Task: estimate the LAK result for monoclinic ordered PbTe0.5Se2.5 in C2/c.
Answer: calculated bandgap 0.48 eV

Experimentally, Ga0.75Al0.25N (alloy) has an optical gap of 4.2 eV (film, nanostructure, 10 K, approximate absorption edge, waveguide layer in GaN quantum dot heterostructure, photoluminescence excitation).
Q: What does HSE06@PBE give for trigonal ordered Ga0.75Al0.25N in P3m1 (uniaxially strained by -1% along [0001])?
A: The calculated bandgap is 3.49 eV.

Q: What does PBEsol give for rhombohedral Zr2Te3 in R-3 (uniaxially strained by +0.5% along [0001])?
A: The calculated bandgap is 0.00 eV.

When Ba2BiTaO6 (R-3) is measured, the band gap is 3.2 eV (film, 40 nm, optical absorption).
Task: estimate the PBE result for cubic Ba2BiTaO6 in Fm-3m.
Answer: calculated bandgap 2.70 eV